Cl₃F (Cmc2₁) was studied in DFT (LDA), where its harmonic mean of the directional hole effective masses equals 5.564 mₑ. Br₅ITi₂ (Amm2) was studied in rVV10, where its G_Hill equals 9.67 GPa, its VRH Young's modulus equals 24.42 GPa and its ν (Hill average) equals 0.263. AuC₂V₅ (Immm) was studied in BEEF-vdW, where its atomic volume equals 11.9 Å3/atom. Within SCAN+rVV10, FePt₄Zn (P4/mmm) (-4.5% biaxial strain in the (001) plane, other dimensions held) is found to have a calculated energy band gap of 0.00 eV. Al₂La₂N₂PdPt (P2₁/m) was studied in PET-OMat-S (machine-learned potential), where its frequency of the lowest Γ-point optical mode (negative values denote imaginary frequencies) equals 74.69 1/cm. Within PET-OMAD-S (machine-learned potential), HgSeSn₄Te₄ (I4mm) is found to have a frequency of the lowest Γ-point optical mode (negative values denote imaginary frequencies) of -48.74 1/cm. Within HSE06+D3(BJ), CaS₂C₂O₆H₆ (R3̄) (on the lattice of CaS2C2O6F6) is found to have a calculated smallest direct gap of 6.347 eV. HgTa2O6 (P42/mnm) was studied in DFT-PBEsol, where its frequency of the lowest Γ-point optical mode (negative values denote imaginary frequencies) equals 45.77 1/cm, its average ε∞ equals 6.431, its orientationally averaged refractive index in the long-wavelength limit equals 2.536 and its refractive index difference ne − no equals -0.144. Within DFT (LDA), C4H6Te4 (P21/c) is found to have a near-Fermi-level density of states (DOS, window half-width ≈ 0.4 eV) of 0.124 states/eV per atom. Within DFT-PBEsol, CoHfNbSi₂ (I4̄m2) is found to have an E_form of -0.24 eV/atom. CrF₆Pt (P1̄) (spins alternating (100) planes) was studied in DFT-PBEsol (remark: doubtful), where its ΔE vs. ferromagnetic start equals 84.65 meV per Cr atom. Within hybrid DFT (HSE06), Ge₄Ir (P3₁21) (-4.5% biaxial strain in the (0001) plane) is found to have a calculated energy band gap of 0.00 eV. Within DFT (LDA), Ca2MgAuN (P4/mmm) is found to have an atomic volume of 18.8 Å3/atom. Within TM, Pd₅TeV (P4/mmm) is found to have a net magnetization of 0.00 μB/atom. Within hybrid DFT (HSE06), CuGa₄Zn₅ (R3̄m) is found to have a calculated energy band gap of 0.00 eV. Within LDA+SOC, MnPtRh₂ (P4/mmm) (at 2.5 GPa) is found to have a net magnetization of 0.72 μB/atom. Within DFT (r2SCAN), HgPb₂S₅Sn₂ (Cm) (Cm order with 50% unlike pairs) is found to have an atomic volume of 25.9 Å3/atom. Within HISS+SOC, La4IrRh3Au2 (Cm) is found to have a near-Fermi-level density of states (DOS, window half-width ≈ 0.2 eV) of 0.468 states/eV per atom. Within rev-vdW-DF2, Au₂O₃Si (P2₁/m) is found to have an atomic volume of 14.5 Å3/atom. Within hybrid DFT (HSE06), MoTlOCl4 (C2) (+1% uniaxial strain along [001]) is found to have a highest spin moment of any atom of 0.861 μB. Se₄SnV (C2/m) (on the lattice of VPtSe4) was studied in hybrid DFT (HSE06), where its net magnetization equals 0.24 μB/atom. In experiments on unstrained CrB2 (hexagonal C32 (AlB2-type), P6/mmm), the ordered moment is 0.5 μB (single crystal, for Cr, neutron scattering). Within vdW-DF2, AlB2-type chromium diboride (+2% biaxial strain in the (0001) plane) (remark: doubtful: it relaxed to a cell whose proportions differ from the given one's by over 8%) is found to have a near-Fermi-level density of states (DOS, window half-width ≈ 0.2 eV) of 0.765 states/eV per atom, a mean carrier speed at the Fermi energy of 2.782 10⁵ m/s, a spin polarization near EF of 43.59 %, a highest spin moment of any atom of 1.397 μB, a strain energy Es of 11.00 meV atom⁻¹ and a mean in-plane stress σ∥ (positive = tensile) of 10.70 GPa. CGa₂Hf₂ (R3̄m) was studied in PET-MAD-S 1.6 (machine-learned potential) (remark: without LO-TO splitting), where its highest-frequency Γ mode without LO–TO splitting equals 602 1/cm. Within DFT-PBEsol, Al₂C₂Cr₃Zr (P3m1) is found to have a near-Fermi-level density of states (DOS, window half-width ≈ 0.2 eV) of 0.658 states/eV per atom, a G_Hill of 120.9 GPa, a VRH Young's modulus of 294.1 GPa, an elastic tensor component C11 of 323.4 GPa, an elastic tensor component C12 of 80.32 GPa and an elastic tensor component C13 of 109.3 GPa. Li3TaO4 (Pmn21) was studied in hybrid DFT (HSE06), where its a equals 6.510 Å, its unit cell dimension b equals 5.608 Å, its length of lattice vector c equals 4.947 Å, its crystal density equals 4.886 g/cm³, its mean nearest-neighbor separation equals 1.894 Å and its shortest Ta–X distance (X in the first shell) equals 1.855 Å. Within TASK, C₂N₅Nb₄Ta₃ (R3m) is found to have a near-Fermi-level density of states (DOS, window half-width ≈ 0.4 eV) of 0.345 states/eV per atom. Au₂Mn (C2/m) was studied in DFT-PBEsol, where its atomic volume equals 16.0 Å3/atom. Within PET-OMat-S (machine-learned potential), HgMgS₃SeZn₂ (Cm) is found to have an atomic volume of 23.4 Å3/atom. Ir₃RuTe₈ (R3̄) was studied in DFT-PBEsol, where its E_form equals -0.28 eV/atom. Si2ZrGeO8 (I-42m) was studied in DFT (r2SCAN), where its E_form equals -2.53 eV/atom. CoNa₂Se₂ (Ibam) (spins up-up-down) was studied in hybrid DFT (HSE06), where its highest spin moment of any atom equals 2.459 μB. LiNbOsSn (F4̄3m) was studied in optB88-vdW, where its E_form equals -0.32 eV/atom.